{"compound": "Ge1 Si2 Sn1", "space_group": "R-3m", "system": "substitutional antimony impurity at the silicon site (next to 3 Ge and 1 Sn), substitution level 1/16", "method": "DFT-PBEsol", "ΔE_sub [eV]": 0.43}
{"compound": "In2 S3 Sb2 Te3", "space_group": "R3m", "system": "substitutional bromine impurity at the sulfur site (site 3 of 3), substitution level 1/12", "method": "r2SCAN+rVV10", "ΔE_sub [eV]": 0.03}
{"compound": "Ag1 In1 Sn1", "space_group": "F-43m", "system": "substitutional cadmium impurity at the indium site, substitution level 1/8", "method": "DFT-HSE06", "remark": "doubtful: it includes the strain energy of another functional's geometry", "ΔE_sub [eV]": 0.06}
{"compound": "Al5 As1 P1 Sb3(11-20) surface", "space_group": "R3m", "system": "thickness t = 6.3 Å", "method": "DFT-r2SCAN", "surface energy γ [J m⁻²]": 0.70}
{"compound": "Cl1 I2 Li3", "space_group": "Imm2", "system": "substitutional tellurium impurity at the iodine site, substitution level 1/10", "method": "r2SCAN+D3(BJ)-ATM", "total spin moment per cell [μ_B]": 1, "maximum local spin moment [μ_B]": 0.477}
{"compound": "Cu3 Ni2 Y2(100) surface", "space_group": "C2/m", "system": "thickness t = 13.2 Å", "method": "DFT-HSE06", "E_vac − EF [eV]": 3.06}
{"compound": "Ba1 Co2 Si2", "system": "(101) surface slab, ~11 Å thick, indexed on the ordered crystal's axes, outermost Si replaced by Pb", "method": "DFT-PBEsol", "average DOS within approximately ±0.2 eV of the Fermi level [states/eV per atom]": 0.681}
{"compound": "Mo2 N6 V3 Zr1", "space_group": "P3m1", "method": "DFT-PBEsol", "compression modulus [GPa]": 333}
{"compound": "Ca3 Sn1(0001) surface", "space_group": "P63/mmc", "system": "thickness t = 11.1 Å", "method": "optB88-vdW", "E_vac − EF [eV]": 3.12}
{"compound": "scheelite-type scandium vanadate", "space_group": "I41/a", "system": "substitutional lutetium impurity at the vanadium site, substitution level 1/8", "expt.": "undoped ScVO4 (I41/amd): optical gap = 3.49 eV (77 K, lowest band of the luminescence excitation spectrum)", "method": "DFT-HSE06", "calculated largest energy gap near the Fermi level [eV]": 2.624, "calculated HOMO-LUMO gap [eV]": 0.000, "total spin moment per cell [μ_B]": 2, "maximum local spin moment [μ_B]": 0.324}
{"compound": "As1 Rh1 S1", "space_group": "Pmn21", "method": "DFT (LDA)", "remark": "doubtful: it includes the strain energy of another functional's geometry", "ΔHf [eV atom⁻¹]": -0.73}
{"compound": "Ni2 Si3 V1", "space_group": "R3m", "system": "substitutional arsenic impurity at the silicon site (site 2 of 3), substitution level 1/12", "method": "DFT (LDA)", "remark": "doubtful: it includes the strain energy of another functional's geometry", "ΔE_sub [eV]": 0.93}
{"compound": "Hf4 Rh3 Ru1(100) surface", "space_group": "I4/mmm", "system": "thickness t = 9.0 Å", "method": "DFT-PBEsol", "E_vac − EF [eV]": 4.19}
{"compound": "Al3 Co1 Cu2 Li2 Zr1", "space_group": "Amm2", "method": "r2SCAN+rVV10", "cell volume per atom [Å3/atom]": 14.4}
{"compound": "As6 Be4 N1 Sb1 Si4", "space_group": "P1", "method": "DFT-r2SCAN", "average bond length from Sb to its 4 closest atoms [Å]": 2.412}
{"compound": "Ir1 La6 P2 Se3", "space_group": "P-1", "system": "substitutional tellurium impurity at the selenium site (site 2 of 2), substitution level 1/9", "method": "DFT-HSE06", "average DOS within approximately ±0.4 eV of the Fermi level [states/eV per atom]": 0.433}